First-principles data

DFT (r2SCAN) run on Cu₂CrGaO₄ (P3̄m1), UUD spin structure finished: largest atomic spin magnetic moment = 2.858 μB, E − E(FM start) = -12.38 meV per Cr atom
optB88-vdW run on NbMo₇ (P4/mmm), shear strain of +1.2% between the [100] and [001] directions finished: D(E) averaged from about 0.2 eV below to about 0.2 eV above EF = 0.558 states/eV per atom
DFT (r2SCAN) run on Ni2In (Cmcm), +3% uniaxial strain along [100], other dimensions held finished: 589 nm reflectivity = 53.92 %, index of refraction at 589 nm = 1.914, optical constant k at λ = 589 nm = 2.850, index of refraction at 193 nm = 1.208, optical constant k at λ = 193 nm = 2.254
DFT (r2SCAN) run on Tl₂VSCl₅ (I4mm) finished: calculated minimum direct energy gap = 0.996 eV
PET-OMat-S (machine-learned potential) run on CsNa₂AsSe₄ (I4̄2m), at the lattice parameters of CsNa₂SbSe₄ finished: bulk elastic modulus = 13 GPa
rVV10 run on Sn₄SSe₆Te (P3m1), +4.5% [112̄0] uniaxial strain finished: V/N = 27.6 Å³/atom
DFT (PBEsol) run on In₄Bi (C2/m) finished: formation energy from the elements = 0.01 eV per atom
rSCAN run on BaAu₂F₁₂ (P4̄m2) (remark: doubtful: it includes the strain energy of another functional's geometry) finished: formation energy from the elements = -1.69 eV per atom
SevenNet-l3i5 (machine-learned potential) run on Ba₂TcO₄ (I4/mmm) finished: V/N = 16.0 Å³/atom
MACE-MPA-0 (machine-learned potential) run on K₂NbCl₂Br₄ (C2/m) finished: V/N = 33.2 Å³/atom
HLE17 run on CaCo7O12 (Im-3) (remark: not the ground state) finished: D(E) averaged from about 0.4 eV below to about 0.4 eV above EF = 0.266 states/eV per atom, spin polarisation in the vicinity of the Fermi level = 9.91 %, largest atomic spin magnetic moment = 1.849 μB
HSEsol run on Co₂AlSi (Fm3̄m), opposite spins on successive (110) layers finished: calculated band-gap energy = 0.00 eV
GAM run on BiCuHf₂N₄ (Cmcm) (remark: doubtful: it includes the strain energy of another functional's geometry) finished: formation energy from the elements = -0.09 eV per atom
DFT (r2SCAN) run on SrCoAlO6 (P-31c) (remark: doubtful: two programs disagree under PBEsol) finished: formation energy from the elements = -1.79 eV per atom
MS-PBEl run on CuMn2InS4 (I-42m) (remark: doubtful: it includes the strain energy of another functional's geometry) finished: formation energy from the elements = -0.63 eV per atom
DFT (PBEsol) run on Ag4TiGeSe2Te4 (Cm) finished: calculated band-gap energy = 0.00 eV
PET-OMat-S (machine-learned potential) run on Zr₂Co₂Cu (Immm) finished: V/N = 15.4 Å³/atom
rSCAN run on Co₃Sn₂Sb (P4/mmm) (remark: doubtful) finished: D(E) averaged from about 0.2 eV below to about 0.2 eV above EF = 0.373 states/eV per atom
r2SCAN+D3(BJ) run on P₄SO₆ (P2₁/c), at 3 GPa finished: minimum optical phonon frequency ω_min at the Γ point (imaginary modes negative) = 57.79 cm^-1
r2SCAN+rVV10 run on MnPdPtO₆ (P3̄1c), opposite spins on successive (0001) layers finished: total magnetic moment per atom = 0.00 μB/atom
hybrid DFT (HSE06) run on MgZn5S5Se (P3m1) (remark: doubtful: it includes the strain energy of another functional's geometry) finished: formation energy from the elements = -1.02 eV per atom
hybrid DFT (HSE06) run on ordered Hf₀.₈Zr₀.₂Se₂, nanosheet finished: CBM depth below vacuum = 4.83 eV
rVV10 run on C4H3BrN2 (P21/c), at 6 GPa finished: calculated band-gap energy = 2.61 eV
hybrid DFT (HSE06) run on GaB₃P₂Sb₂ (Amm2) finished: calculated band-gap energy = 0.00 eV
DFT (PBEsol) run on MgMoN2 (P63/mmc), +1.5% biaxial strain in the (0001) plane finished: strain component in the direction normal to (0001) = -0.503 %
DFT (r2SCAN) run on HfMoZr₄N₆ (Pm), +2.4% [001] uniaxial strain finished: maximum first-shell Zr–neighbour separation r_max = 2.368 angstrom, average strain perpendicular to the loading direction = -0.722 %
TM run on Sr2SiS4 (Ama2) finished: calculated band-gap energy = 3.37 eV; vs expt.: Sr2SiS4 (monoclinic P21/m): band gap = 4.35 eV (powder, diffuse reflectance)
DFT (PBEsol) run on Ba₄AsO₆ (R3̄c) (remark: without LO-TO splitting) finished: highest-frequency Γ mode without LO–TO splitting = 442 cm^-1
SevenNet-l3i5 (machine-learned potential) run on Ca₆SnSiO₂ (P4/mmm), under biaxial strain of +2.4% in the (110) plane, other dimensions fixed finished: E_strained − E_unstrained = 10.02 meV/atom, ⟨σ∥⟩ (tension positive) = 2.831 GPa
HLE17 run on TiRuPt₂Si₅ (P3m1), +0.75% [0001] uniaxial strain finished: calculated band-gap energy = 0.00 eV
DFT (LDA) run on Co₃Al₂ (P4/mmm) finished: total magnetic moment per atom = 0.39 μB/atom
DFT (PBEsol) run on SrWF₆ (Fm3̄m) finished: V/N = 20.6 Å³/atom